Task: estimate the PBE result for rhombohedral In2AlGaO6 (R3, no. 146) ((0001) in-plane biaxial strain of +2.4%, no out-of-plane cell relaxation).
Answer: average nearest-neighbor distance ⟨d_NN⟩ 2.031 Å, shortest In–X distance (X in the first shell) 2.141 Å and first-shell In bond distance (max.) 2.346 Å

Q: What does r2SCAN give for trigonal Sn3C2Ge (P3m1, no. 156)?
A: The D(E) averaged from about 0.4 eV below to about 0.4 eV above E_F is 0.141 states/eV per atom.

Task: estimate the PBE result for hexagonal LaHf3Bi5 (P-62m, no. 189) (pressure: 4.5 GPa).
Answer: D(E) averaged from about 0.2 eV below to about 0.2 eV above E_F 0.474 states/eV per atom

Q: What does WC give for rhombohedral CdZnTe2 (R3m, no. 160)?
A: The harmonic average of the effective mass of holes over crystal directions is 0.131 mₑ.

Q: What does PBE give for rhombohedral Ti7NbC4 (R3m, no. 160) (+1.2% (10-10) biaxial strain)?
A: The cell volume per atom is 13.7 Å3/atom.

Q: What does GW (G0W0 from PBE) give for hexagonal Ba2H3NO6 (P-62m, no. 189)?
A: The calculated energy band gap is 6.06 eV.

Q: What does LDA+U give for hexagonal CuIn2SnO6 (P-6m2, no. 187) (remark: doubtful)?
A: The DOS spin polarization near E_F is -6.36 %.

Task: estimate the r2SCAN result for rhombohedral MgTi (R-3m, no. 166).
Answer: D(E) averaged from about 0.2 eV below to about 0.2 eV above E_F 0.752 states/eV per atom and average v_F 2.731 10⁵ m/s

Q: What does HSE06@PBE give for trigonal K2AgI3 (P-3m1, no. 164)?
A: The calculated energy band gap is 3.59 eV.

Task: estimate the PET-OMat-S+D3(BJ) (machine-learned potential) result for WMoS2Te2 (P3m1) (+1.5% biaxial strain in the (0001) plane).
Answer: E_strain 6.448 meV per atom and mean in-plane normal stress in the tension-positive convention 3.237 GPa

Q: What does rev-vdW-DF2 give for tetragonal yttrium oxide chloride (-1.5% (001) biaxial strain)?
A: The electron effective mass m* is 0.55 mₑ.

Q: What does r²SCAN+D3(BJ) give for orthorhombic CdSn2ZnO4 (Pmm2, no. 25) (pressure: 6 GPa)?
A: The first-shell Sn bond distance (max.) is 2.158 Å and the relative volume change is -13.37 %.

Task: estimate the PBEsol+D3 result for InGaNAs (Pmm2).
Answer: calculated energy band gap 0.00 eV

Q: What does HSE06@PBE give for a two-dimensional crystal of BiSbGa2Te6 (+3% in-plane biaxial strain)?
A: The calculated energy band gap is 0.85 eV.

Task: estimate the PBE result for MnRhAsBi (P3m1).
Answer: cell volume per atom 20.0 Å3/atom

Q: What does r2SCAN give for orthorhombic TlIn3SbBi3 (Amm2, no. 38) (+1.5% (001) biaxial strain)?
A: The cell volume per atom is 31.2 Å3/atom.

Q: What does PBE give for monoclinic Sn4Hf3GeN8 (Pm, no. 6)?
A: The electron effective mass m* is 0.45 mₑ.

Q: What does MACE-MPA-0 (machine-learned potential) give for monoclinic ZrW2TiSi4 (Pm, no. 6) (strained +4.5% in shear between [010] and [001]) (remark: doubtful: it relaxed to a cell whose proportions differ from the given one's by over 8%)?
A: The E_strain is 9.716 meV per atom and the shearing stress (τ) is 4.684 GPa.

Task: estimate the r2SCAN result for alpha-gallium sesquioxide (R-3c, no. 167) (+1.2% (0001) biaxial strain) (remark: without LO-TO splitting).
Answer: maximum zone-center phonon frequency (no LO-TO splitting) 682 cm⁻¹
Experimentally, Ga2O3 (corundum, R-3c) has a highest zone-centre phonon of 686.7 cm⁻¹ (film, Raman scattering).

Q: What does PBEsol give for orthorhombic NaY2CuS4 (Cmcm, no. 63) (+0.75% uniaxial deformation along [001])?
A: The E_strain is 0.310 meV per atom and the uniaxial stress (+ tensile, − compressive) is 0.634 GPa.

Task: estimate the LDA result for TaNb7C8 (P2/m) (+2% biaxial strain in the (001) plane).
Answer: D(E) averaged from about 0.4 eV below to about 0.4 eV above E_F 0.369 states/eV per atom

Task: estimate the PBEsol result for hexagonal IrAg (P-6m2, no. 187).
Answer: calculated energy band gap 0.00 eV

Q: What does RPBE give for RuPt2Ni2Si4 (P3m1)?
A: The cell volume per atom is 15.2 Å3/atom.

Q: What does PBEsol give for monoclinic Pd4GeSi3 (Pm, no. 6) (+2.4% (001) biaxial strain)?
A: The first-shell Ge bond distance (max.) is 2.905 Å and the out-of-plane strain normal to (001) is -2.351 %.

Task: estimate the HSE06@PBE result for monoclinic Zn2SnGeN4 (Pc, no. 7).
Answer: calculated energy band gap 2.08 eV

Task: estimate the PET-OMat-S (machine-learned potential) result for trigonal MgZnO2 (P3m1, no. 156) (+1.5% (0001) biaxial strain).
Answer: cell volume per atom 12.5 Å3/atom

Task: estimate the EAM (force field) result for Mg2Pb (Fm-3m) (+0.75% biaxial strain in the (001) plane).
Answer: cell volume per atom 30.6 Å3/atom
Experiment gives unstrained Mg2Pb (Fm-3m) a volume of 26.38 Å³/atom (293 K, diffraction).

Task: estimate the PBEsol+D3(BJ) result for trigonal Ga3Al5As8 (P3m1, no. 156) (P3m1-type order, 25% pairs of dissimilar atoms) (remark: doubtful: it includes the strain energy of another functional's geometry).
Answer: enthalpy of formation -0.31 eV/atom

Q: What does PET-OMat-S (machine-learned potential) give for monoclinic Li4YNbN4 (P2/m, no. 10)?
A: The enthalpy of formation is -0.97 eV/atom.

Q: What does PBE+U give for monoclinic Ca3PtCrO6 (C2/c, no. 15)?
A: The maximum spin magnetic moment on a single atom is 3.680 μ_B.

Task: estimate the LDA result for trigonal Mo2Se3Te (P3m1, no. 156) (remark: doubtful).
Answer: direction-averaged optical dielectric constant 15.77 and static refractive index n(0) averaged over directions 3.971

Task: estimate the PBEsol result for tetragonal PbTiO3 (P4mm) (+2.4% biaxial strain in the (001) plane, other dimensions held).
Answer: average nearest-neighbor distance ⟨d_NN⟩ 2.010 Å, shortest Pb–X distance (X in the first shell) 2.506 Å and first-shell Pb bond distance (max.) 2.861 Å